Calculated properties

rock-salt europium monoxide, uniaxial [111] strain of -1% by LDA => magnetic moment 3.45 μB/atom [experimental value: unstrained EuO (Fm-3m): saturation moment per atom = 3.4 μB (ground state)]
antifluorite lithium telluride (Fm-3m), uniaxial [001] strain of +1.5% by rSCAN (remark: without LO-TO splitting) => highest zone-center phonon 299 cm-1
Na2LiSc3S6 (P2/m) by PET-MAD-S 1.6 (machine-learned potential) (remark: without LO-TO splitting) => highest zone-center phonon 412 cm-1
Cs2Se (P63/mmc), at 1 GPa by GW (G0W0@PBEsol) => computed smallest direct gap 3.414 eV
NiPO3 (C2/m) by rev-vdW-DF2 => density 4.287 g/cm³, mean distance to the nearest neighbour 1.673 Å, lattice constant a 4.895 Å, lattice constant b 8.412 Å, lattice constant c 5.453 Å, β of the conventional cell 108.2 °
CaCd2Sb2 (P-3m1), at the lattice parameters of CaZn2Sb2 by PBEsol => mean distance to the nearest neighbour 2.830 Å, mean distance from the Cd site to its 4 nearest neighbours 2.807 Å
AgH4AsO4 (P2/m) by LDA (remark: doubtful: it includes the strain energy of another functional's geometry) => formation energy -0.90 eV/atom
Ho2Mn4Tl5 (P21/m) by PBE => formation energy 0.22 eV/atom
Cd3Tl (R-3m) by PBE => elastic constant C33 40.99 GPa, elastic constant C44 5.97 GPa, Poisson's ratio (Hill average) 0.438, longitudinal speed of sound in a polycrystal 2.025 km/s, transverse speed of sound in a polycrystal 0.674 km/s, elastic Debye temperature 77.54 K
Sc3Mn3Sn2 (P-6m2) by MACE-MPA-0 (machine-learned potential) => volume 19.4 Å³/atom
chromium(II,III) fluoride (C2/c), FM by LDA => magnetic moment 1.00 μB/atom
Co7PtPd6 (P4/mmm), under 4 GPa by vdW-DF2 => magnetic moment 1.09 μB/atom
ordered Mg0.25Hg0.75S (Pm) by MACE-MPA-0 (machine-learned potential) => lowest optical phonon at the zone centre (negative if imaginary) 23.11 cm⁻¹
Ca3TiCAs2 (P-6m2) by optB88-vdW => magnetic moment 0.16 μB/atom
Lu2YSc3O9 (P3m1), +1.5% biaxial strain in the (0001) plane by r2SCAN => hole mass (harmonic mean over directions) 1.015 m_e, energy relative to the unstrained cell 4.850 meV/atom, mean in-plane stress, positive in tension 4.383 GPa
Li2ClF (P4/mmm), uniaxially strained by +3% along [100], zero transverse strain by GW (G0W0@PBE) => computed band gap 9.57 eV
scandium aluminate (R3c) by LDA => hole mass (harmonic mean over directions) 1.075 m_e, shear modulus (Hill average) 109.4 GPa, Young's modulus (Hill average) 276.6 GPa, elastic constant C11 404.3 GPa, elastic constant C12 188.4 GPa [experimental value: ScAlO3 (perovskite, Pnma): shear modulus = 140 GPa (isotropic aggregate value)]
Ta2Nb3N5 (P-6m2), -2.25% biaxial strain in the (0001) plane by PBEsol (remark: doubtful) => density of states within about 0.2 eV of the Fermi level 0.062 states/eV per atom
rock-salt germanium selenide (Fm-3m) by PBEsol => bulk modulus 65 GPa [experimental value: GeSe (Pnma): bulk modulus = 37.9 GPa]
MnZnTe2 (P-6m2) by LDA => density of states within about 0.2 eV of the Fermi level 0.547 states/eV per atom, mean Fermi velocity 2.377 10⁵ m/s, spin polarisation near the Fermi level -16.12 %, largest spin moment on one atom 3.950 μB
ordered Hg0.5Cd0.5S0.75Se0.25 (P3m1) by Stillinger-Weber (force field) (remark: without LO-TO splitting) => highest zone-center phonon 360 cm-1
Ga3SbAs2 (P3m1) by r²SCAN+D3(BJ) (remark: doubtful: the gap is so narrow that the bands may be crossed or inverted) => computed smallest direct gap 0.076 eV
8H-silicon carbide, +1.6% (0001) biaxial strain by GFN1-xTB (tight binding) => volume 11.6 Å³/atom [experimental value: unstrained SiC (8-layer polytype, P63mc): volume = 10.34 Å³/atom (diffraction)]
3C-silver, under 3 GPa by WC => density of states within about 0.2 eV of the Fermi level 0.259 states/eV per atom, mean Fermi velocity 14.31 10⁵ m/s
ordered Sn0.5Ge0.5S (Pmn2_1) by vdW-DF => lowest optical phonon at the zone centre (negative if imaginary) 28.31 cm⁻¹
ferroelectric LiTaO3 (R3c), -1% uniaxial strain along [11-20] by LDA (remark: doubtful) => hole mass (harmonic mean over directions) 2.224 m_e
Ca2ZrGeO6 (Amm2) by PBEsol => density 4.424 g/cm³, mean distance to the nearest neighbour 1.960 Å, lattice constant a 7.570 Å, lattice constant b 5.674 Å, lattice constant c 5.942 Å, mean distance from the Ca site to its 5 nearest neighbours 2.444 Å
B2 CoGa (Pm-3m), +3% biaxial strain in the (110) plane by r2SCAN => volume 11.9 Å³/atom [experimental value: unstrained CoGa (Pm-3m): volume = 11.98 Å³/atom (diffraction)]
Sr2Ca2Mn2O7 (P2_1/c) by PBE+U => volume 14.1 Å³/atom
Ba3SnTi2O9 (Cmm2) by SevenNet-0+D3(BJ) (machine-learned potential) => formation energy -2.94 eV/atom
ordered W0.25Mo0.75 (P2/m), uniaxial [100] strain of +1.5% by rVV10 => density of states within about 0.2 eV of the Fermi level 0.581 states/eV per atom, mean Fermi velocity 6.851 10⁵ m/s, energy relative to the unstrained cell 3.004 meV/atom, uniaxial stress, positive in tension 4.109 GPa
AgAl (P2_13) by PW91 => density of states within about 0.2 eV of the Fermi level 0.245 states/eV per atom